Simulation summary

PW91 predicts that Mg4As2S (No. 187) (P-6m2 configuration, 100% heteroatomic pairs) has an average volume per atom of 27.1 Å³/atom. BLYP gives NbTi (Pm-3m) an average volume per atom of 18.1 Å³/atom. PBE gives ZrNiGe2Si2 (No. 5) an average volume per atom of 16.1 Å³/atom. Measurements on Ru (P63/mmc) find a volume of 13.55 Å³/atom (diffraction). PBEsol predicts that body-centered cubic elemental ruthenium has an average volume per atom of 13.7 Å³/atom.